{"compound": "ThNBr", "space_group": "P4/nmm", "method": "r2SCAN meta-GGA", "remark": "doubtful", "harmonic mean of the directional hole effective masses [m_e]": 1.034}
{"compound": "intermetallic FeCoPd", "space_group": "P3m1", "method": "PET-OMat-S (machine-learned potential)", "ΔEf [eV/atom]": 0.07}
{"compound": "InGaTe2", "system": "sheet, two layers, parallel, Te over a hollow", "method": "DFT-LDA", "remark": "doubtful", "IP [eV]": 5.16}
{"compound": "PtS2", "system": "sheet, two layers, turned 180°, S over S", "method": "DFT (PBE)", "calculated bandgap [eV]": 1.37}
{"compound": "intermetallic FeCoNi", "space_group": "Pmm2", "system": "superlattice with 1/1 periodicity", "method": "PET-OMat-S (machine-learned potential)", "bulk elastic modulus [GPa]": 125, "lab value": "FeCoNi (alloy, Fm-3m): bulk modulus = 177 GPa (from single-crystal sound velocities)"}
{"compound": "indium telluride (InTe)", "system": "freestanding sheet, bilayer, 0° twist, Te at the hollow site", "method": "PBE+D3", "conduction band minimum below the vacuum level [eV]": 4.03}
{"compound": "gallium selenide (GaSe)", "system": "freestanding sheet, two monolayers stacked with a 180° twist, selenium over hollow sites", "method": "r2SCAN meta-GGA", "IP [eV]": 5.71}
{"compound": "ZrHfCN", "space_group": "P4/mmm", "method": "r2SCAN meta-GGA", "density ρ [g/cm³]": 9.995, "mean distance to the closest neighbouring atom [Å]": 2.306, "unit cell dimension a [Å]": 3.262, "c [Å]": 4.618, "average distance from Zr to its 6 nearest neighbors [Å]": 2.307}
{"compound": "Au2AlPbO4", "space_group": "P-6m2", "system": "2 + 2 superlattice", "method": "SevenNet-0 (machine-learned potential)", "bulk elastic modulus [GPa]": 137}
{"compound": "ScAlB2N4", "space_group": "P3m1", "system": "superlattice with 2/2 periodicity", "method": "DFT (PBEsol)", "calculated bandgap [eV]": 1.55}
{"compound": "Hf2SiGeO8", "space_group": "I-4", "method": "SevenNet-l3i5 (machine-learned potential)", "ΔEf [eV/atom]": -2.85}
{"compound": "InGaSTe", "system": "freestanding sheet, bilayer, 180° twist, S on top of Te", "method": "DFT-LDA", "remark": "doubtful", "conduction band minimum below the vacuum level [eV]": 4.11}
{"compound": "Sn2Ge2SSe2Te", "space_group": "Pm", "system": "superlattice with 2/2 periodicity", "method": "DFT-LDA", "V/N [A^3/atom]": 24.2}
{"compound": "WSTe", "system": "freestanding sheet, bilayer, 180° twist, S on top of Te", "method": "HSE06@PBE", "remark": "doubtful: the smearing may have much effect on the result", "calculated minimum vertical band gap [eV]": 1.123}
{"compound": "Si3GeSn2", "space_group": "Cm", "method": "MACE-MPA-0 (machine-learned potential)", "elastic Debye temperature θD [K]": 276.0}
{"compound": "Mn6AgZnCN", "space_group": "P4/mmm", "system": "2 + 2 superlattice", "method": "DFT (PBEsol)", "near-Fermi-level density of states (DOS, window half-width ≈ 0.4 eV) [states/eV per atom]": 0.880, "spin polarization near the Fermi level [%]": -9.68, "maximum spin magnetic moment on a single atom [μ_B]": 3.138}